Calculated properties

Crystal; Symmetry; Case; Method; Remark; Result; measured
Ti3CN2 (001) surface; I4/mmm, tetragonal; 12.7 Å film; WC; -; density of states N(E) averaged over approximately E_F ± 0.2 eV 0.356 states/eV per atom; -
anti-NiAs-type NbN; -; -; optB88-vdW; -; density of states N(E) averaged over approximately E_F ± 0.4 eV 0.212 states/eV per atom; -
niobium tungsten silicide (NbWSi4); C2/m, monoclinic; (100) face, 12.1 Å film; GGA-PBE; -; surface energy 2.07 J m-2; -
ordered Hf0.5Zr0.5SnS2Se2; C2/m, monoclinic; -; LDA; doubtful: it includes the strain energy of another functional's geometry; E_form -0.88 eV/atom; -
molybdenum arsenide (MoAs); I41md, tetragonal; (110) face, 4.7 Å film; GGA-PBE; -; vacuum work function 4.80 eV; -
Ti2ZrCN2; I4/mmm, tetragonal; -; GGA-PBEsol; -; K_0 266 GPa; -
Be4TeO7; F-43m, cubic; Sb_Be center, 1 in 16; GGA-PBE; -; "unit cell dimension a 7.831 Å; average distance from the impurity site to the 4 nearest atoms 2.053 Å; volumetric strain based on volume per atom 6.901 %"; -
CSi3; R3m; (11-20) surface, 10.2 Å film; GGA-PBE; -; density of states N(E) averaged over approximately E_F ± 0.2 eV 0.294 states/eV per atom; -
low cristobalite (SiO2); -; -; GGA-PBE; -; average volume per atom 15.4 Å³ per atom; volume = 14.36 Å³/atom (301 K, diffraction)
zirconium nickel phosphide (Zr2NiP); P21/m, monoclinic; (010) face, 5.5 Å film; GGA-PBE; -; calculated E_gap 0.00 eV; -
manganese cobalt germanide (MnCo2Ge); Fm-3m, cubic; (110) face, 6.0 Å film; GGA-PBE; -; calculated E_gap 0.00 eV; bulk MnCo2Ge (L21 Heusler, Fm-3m): band gap = 0 eV (metallic, no gap)
HfSnSe2Te2; Pm, monoclinic; isolated sheet, 1 layer; rev-vdW-DF2; -; E_form -0.53 eV/atom; -
ordered Mg0.6Zn0.4O (100) surface; C2/m, monoclinic; 8.6 Å film; SevenNet-0 (machine-learned potential); -; surface energy 2.30 J m-2; -
BiSb5Te9; Cm, monoclinic; isolated sheet, 1 layer; MACE-MPA-0+D3(BJ) (machine-learned potential); -; cleavage energy E_cl 0.50 J m-2; -
rock salt HfN (001) surface; -; 11.3 Å film; GGA-PBE; -; "nearest-neighbor distance averaged over all atoms 2.228 Å; extent of the slab's atomic coordinates along the surface normal 9.248 Å; shortest nearest-neighbor distance 2.169 Å"; -
HfSn2SiO8; C2/m, monoclinic; Ge_Sn center, 1 in 6; GGA-PBE; -; "unit cell dimension a 9.184 Å; lattice constant b 6.189 Å; c-axis lattice parameter 4.701 Å; average distance from the impurity site to the 6 nearest atoms 1.954 Å; volumetric strain based on volume per atom -2.074 %"; -
BaCd2CSe; P3m1, trigonal; neutral O_i center, under -1% of biaxial strain in the (0001) plane (on the ordered crystal's own axes), 30-atom cell, from the pure elements; MACE-MPA-0 (machine-learned potential); -; defect formation enthalpy ΔH_f -4.14 eV; -
alpha-PbF2; Pnma; Bi substituting for Pb, 1 in 8; GGA-PBE; -; energy of substitution 2.51 eV; -
SbVS4; P-6m2, hexagonal; Ti_V center, 1 in 4; LDA; doubtful: it includes the strain energy of another functional's geometry; energy of substitution -1.11 eV; -
Sb2InP3 (11-20) surface; P-6m2, hexagonal; 4.7 Å film; GGA-PBE; -; calculated E_gap 0.00 eV; -
ZrHfSi2; P21/m; -; GGA-PBEsol; -; "unit cell dimension a 5.242 Å; lattice constant b 3.764 Å; c-axis lattice parameter 6.885 Å"; -
Zr2NbCN2; Imm2; -; optB88-vdW; doubtful: it includes the strain energy of another functional's geometry; E_form -1.50 eV/atom; -
ordered Mg0.5Zn0.5Sc2Se4; F-43m, cubic; -; GGA-PBEsol; -; "mixing energy relative to MgSc2Se4 and ZnSc2Se4 in the I41/amd structure 2.547 meV per atom; hole eff. mass (directional harmonic avg.) 0.329 mₑ"; -
alpha-Si3N4; -; B_Si center (site 2 of 2), 1 in 12; GGA-PBEsol; doubtful: it includes the strain energy of another functional's geometry; energy of substitution 2.51 eV; -
ordered Ga0.75Al0.25P0.75Sb0.25; Pmm2, orthorhombic; -; PET-OMat-S (machine-learned potential); -; average volume per atom 22.9 Å³ per atom; -
Ge7Si5; P3m1, trigonal; P_Si center (site 5 of 5), 5% P; HSE; doubtful; "total spin magnetic moment of the cell 0.500 μ_B; maximum spin magnetic moment on a single atom 0.012 μ_B"; -
zirconium niobium oxide (ZrNbO4); P-4m2, tetragonal; neutral Nb_Zr center, 24-atom cell; GGA-PBE; doubtful; density of states N(E) averaged over approximately E_F ± 0.4 eV 0.663 states/eV per atom; -
ordered In0.6Ga0.2Al0.2P; R3m, rhombohedral; -; HSE03; -; calculated E_gap 1.46 eV; -
ordered Ge0.125Sn0.875; P-43m, cubic; In_Ge center, 1 in 4; GGA-PBE; -; density of states N(E) averaged over approximately E_F ± 0.4 eV 0.143 states/eV per atom; -
BiSbSe3 (100) surface; Pnma, orthorhombic; 5.8 Å film; GGA-PBEsol; -; calculated E_gap 0.86 eV; -
BiSb3Se2Te4; -; isolated sheet; HSEsol; -; EA 4.34 eV; -
zinc blende Si0.5Ge0.5 (110) surface; -; 9.8 Å film, hydrogen-capped; HSE; -; E_vac − E_VBM 4.92 eV; -